Simulation summary

* Hf2TaO6Br (Cmcm): r²SCAN+rVV10 net magnetic moment 0.0 μB per atom
* Mo3Si4O8S6 (P-62m, hexagonal): r²SCAN+rVV10 formation energy -2.1 eV per atom
* double perovskite Ba2MnMoO6: HSE06 theoretical band gap 2.5 eV
* Sr2Co2O5 (Pmmm, orthorhombic): r2SCAN largest atomic moment 2.56 μB, magnetisation 0.00 T [measured: SrCoO2.5 (Ima2): ordered moment = 3.12 μB (for Co, give or take 0.13, the larger of two, on the octahedral site, at 10 K, by neutron diffraction, on a powder)]
* Ni2AlSi (P4/mmm): r2SCAN density 6.35 g/cm³, energy above competing phases 49 meV/atom, cohesive energy 4.93 eV/atom, states at Fermi level 0.23 per eV per atom
* lithium zirconium nitride (Li2ZrN2) (P-3m1, trigonal): r²SCAN+rVV10 formation energy -1.4 eV per atom
* Na2PtPb (P6_3/mmc, hexagonal): PBEsol volume 23 Å³ per atom
* RbCuTa2Te5 (P21/m): r2SCAN formation energy -0.5 eV per atom
* RaBaFe2O5 (C2, monoclinic): r²SCAN+rVV10 largest altermagnetic splitting 0.21 eV, mean altermagnetic splitting 0.058 eV, lead of the best altermagnetic order over the best other 2.6 meV per magnetic atom
* TlZrF6 (R-3, rhombohedral): r2SCAN formation energy -3.1 eV per atom
* CsCu3O2 (P63/mmc): r2SCAN volume 21 Å³ per atom [measured: CsCu3O2 (P-3m1): volume = 21.65 Å³/atom (diffraction)]
* LuAgHgF6 (P-6, hexagonal): HSE06 volume 13 Å³ per atom
* SO3 (Cc): r2SCAN volume 14 Å³ per atom [measured: SO3 (Pna21): volume = 14.34 Å³/atom (diffraction)]
* MnSn2Se3 (P2_1/m, monoclinic): r2SCAN theoretical least direct gap 1.08 eV
* KNbWO6 (Ima2): DD-r²SCANH with spin-orbit coupling theoretical band gap 5.5 eV
* Cd2BP5 (I-4, tetragonal): PBE net magnetic moment 0.0 μB per atom